Compound, Space group, Case, Theory, V/N [A^3/atom], lab value
NaLiCuPS4, I-4, -0.8% biaxial strain in the (001) plane, DFT-r2SCAN, 19.6, -
corundum-type V2O3, R-3c, -, DFT-r2SCAN, 10.0, volume = 9.91 Å³/atom (diffraction)
trigonal V2O, P-3m1, -, DFT-HSE06, 10.2, -
HfRhPtMg, I-4m2, -, PET-OMat-S (machine-learned potential), 16.6, -
tetragonal Au2AgZn, P4/mmm, -, HISS, 16.6, -
rhombohedral GaBAs2, R3m, +1% isotropic strain within the (10-10) plane, DFT-r2SCAN, 18.4, -
tetragonal ZrTi2Pd, P4/mmm, -, PET-OMAD-S (machine-learned potential), 17.1, -
cubic ScAlRu2, Fm-3m, -, AM05, 14.5, -
tetragonal CaZn3Ga, I4mm, -, DFT-r2SCAN, 18.7, -
CaLaAu2As2, P-3m1, -, SevenNet-0 (machine-learned potential), 23.5, -
cubic Na3VO4, P-43m, -, LDA+U, 14.1, -
monoclinic PbSi5, C2/m, +1.2% isotropic strain within the (001) plane, PET-OMAD-S (machine-learned potential), 23.1, -
monoclinic Ru2Ti2CN, Pm, -, DFT (LDA), 11.3, -
monoclinic ScClBr2, C2/m, -, rVV10, 29.2, -
C40 CrSi2, P6222, -, DFT (LDA), 11.4, volume = 12.02 Å³/atom (diffraction)
Cr6S, P-31m, -, DFT-PBEsol, 11.9, -
rhombohedral CdZn3S4, R3m, at a pressure of 3 GPa, DFT-HSE06, 20.5, -
orthorhombic BaMgSeS, Pmm2, -, PET-MAD-S 1.6 (machine-learned potential), 27.2, -
monoclinic MoCr5, C2/m, -, HSEsol, 11.6, -
L12 Fe3Al, Pm-3m, -, DFT-HSE06, 12.9, -
BeO, P42/mnm, +1% uniaxial strain along [110], DFT-HSE06, 7.1, unstrained BeO (P42/mnm): volume = 6.97 Å³/atom (diffraction)
Ba2Cu3O5, Cmmm, -, DFT-r2SCAN, 14.9, -
cubic WO3, -, +3.6% isotropic strain within the (111) plane, SevenNet-l3i5 (machine-learned potential), 14.8, unstrained WO3 (P21/c): volume = 13.22 Å³/atom (diffraction)
trigonal Sc2Ti3N4, P-3m1, -, DFT-PBEsol, 11.0, -
cubic La3CoSn, Pm-3m, -0.8% isotropic strain within the (111) plane, SevenNet-l3i5 (machine-learned potential), 30.8, -
orthorhombic ZrGe, Cmcm, -, SCAN, 18.6, -
rhombohedral RbScSe2, R-3m, -, DFT-r2SCAN, 27.6, -
cubic AgTeF6, Fm-3m, -, PET-MAD-S 1.6 (machine-learned potential), 20.1, -
fluorite-type SrCl2, -, -1.5% isotropic strain within the (001) plane, PET-MAD-S 1.6+D3(BJ) (machine-learned potential), 27.4, unstrained SrCl2 (Fm-3m): volume = 28.23 Å³/atom (diffraction)
Ca2YGa3, P4/mmm, -, optB88-vdW, 23.7, -
hexagonal AuB3, P-6m2, -, DFT (LDA), 9.1, -
tetragonal NiAu8, I4/mmm, -, DFT-HSE06, 16.8, -